Simulation summary

With MACE-MPA-0 (machine-learned potential), we obtain for trigonal NbMo3C2N2 in P3m1 a ΔHf of -0.3 eV per atom.
Calculations on monoclinic KO3Cl (sheared by +0.75% between the [100] and [010] axes) with GGA-PBE yield a calculated band gap of 5.5 eV. When unstrained KO3Cl (P21/m) is measured, the band gap is 8.0 eV (reflection and photoemission yield spectra).